Simulation summary

compound; symmetry; case; measured; functional; remark; result
hexagonal Mn3Ge; No. 194; under uniaxial strain of -2.25% in the [0001] direction; unstrained Mn3Ge (D0_22, I4/mmm): saturation moment per atom = 0.23 μB (298 K, composition Mn3.4Ge); HSE06; -; net magnetization 3.1 μB per atom
CaHfN2; P4/nmm; -; -; HSE06; -; "c13 91.92 GPa; c33 205.5 GPa; c44 42.10 GPa; ν_H 0.371"
GeSiCSn; No. 156; at 5 GPa; -; MS2; -; density of electronic states g(E) within roughly 0.2 eV on either side of the Fermi level 0.030 states/eV per atom
VRuNi; No. 187; -; -; LDA; -; "density of electronic states g(E) within roughly 0.2 eV on either side of the Fermi level 0.982 states/eV per atom; ⟨v_F⟩ 2.908 10⁵ m/s"
Mo5RuRhAl; No. 25; -; -; PBEsol; -; volume 15 A^3/atom
ScZr2MgN; No. 123; -; -; HISS; -; volume 18 A^3/atom
YPtAuAg; I-4m2; +1% uniaxial strain along [001]; -; PBEsol; -; volume 18 A^3/atom
PtSnTe3S; No. 156; -; -; rVV10; -; density of electronic states g(E) within roughly 0.2 eV on either side of the Fermi level 0.519 states/eV per atom
Y2Pt3Si; No. 166; -; -; r2SCAN; -; "crystal density 12.17 g/cm^3; mean NN distance 2.743 Å; unit cell dimension a 5.496 Å; c-axis lattice parameter 12.38 Å; average of the 12 shortest interatomic distances from the Pt site 2.906 Å"
Ti2W; No. 139; biaxial ε_∥ = -1.5%, (001) plane; -; PBEsol+DMFT; -; calculated band-gap energy 0.0 eV
Sc2ZnSnN4; No. 6; -; -; TASK; -; calculated band-gap energy 1.7 eV
Fe3Al2Pb; No. 164; -; -; PBEsol; -; "crystal density 9.115 g/cm^3; mean NN distance 2.467 Å; unit cell dimension a 4.165 Å; c-axis lattice parameter 5.199 Å; average of the 8 shortest interatomic distances from the Pb site 2.585 Å"
Ti2NbN3; No. 139; -; -; r2SCAN; -; "density of electronic states g(E) within roughly 0.2 eV on either side of the Fermi level 0.426 states/eV per atom; Voigt–Reuss–Hill shear modulus 180.3 GPa; Hill-averaged Young's modulus 451.6 GPa; c11 535.6 GPa; c12 235.4 GPa; c13 138.8 GPa"
Ag2HgGeSe2Te2; No. 42; +3% [100] uniaxial strain, lateral dimensions fixed; -; r2SCAN; -; "ΔE vs. the undeformed cell 4.544 meV per atom; σ_uniaxial (tensile > 0) 1.553 GPa"
half-Heusler ErPtBi; -; biaxial ε_∥ = -1%, (001) plane; -; CHGNet 0.3.0 (machine-learned potential); -; volume 25 A^3/atom
Li2PdF3Br; No. 38; -; -; PBEsol+DMFT; -; "highest long-lived on-site d-electron moment in the paramagnetic (PM) phase 0.774 μ_B; max. d-shell μ_inst 1.108 μ_B; quasiparticle mass renormalisation 3.004"
NbPt2; No. 227; -; NbPt2 (Immm): volume = 15.60 Å³/atom (diffraction); HSE12; -; volume 16 A^3/atom
Zr2NiSi2; Immm; -; -; HSE06; -; lowest zone-centre optic mode frequency (negative when imaginary) 147.4 cm⁻¹
CaAg2In; No. 139; -; -; HSE06; -; calculated band-gap energy 0.0 eV
Zr2MoSi6; C222; -; -; vdW-DF2; -; density of electronic states g(E) within roughly 0.2 eV on either side of the Fermi level 0.277 states/eV per atom
Ti3Ru4Pt; Pmmm; -; -; MACE-MPA-0 (machine-learned potential); without LO-TO splitting; top zone-centre optical mode 273 cm⁻¹
HfGa3; No. 69; -; HfGa3 (I4/mmm): volume = 17.01 Å³/atom (diffraction); PET-OMAD-S (machine-learned potential); -; volume 17 A^3/atom
Ca6ZrS8; No. 225; -; -; PBEsol; -; "lowest zone-centre optic mode frequency (negative when imaginary) 103.7 cm⁻¹; direction-averaged optical dielectric constant 5.413; κ_l,avg (300 K) 6.180 W/(m·K); direction-averaged lattice contribution to the thermal conductivity at 300 K with every element isotopically pure 6.297 W/(m·K); isotropically averaged refractive index n(λ → ∞) 2.327; n_e − n_o 0.000"
Al2In2PAsSb2; No. 8; -; -; r2SCAN; -; lowest zone-centre optic mode frequency (negative when imaginary) 39.34 cm⁻¹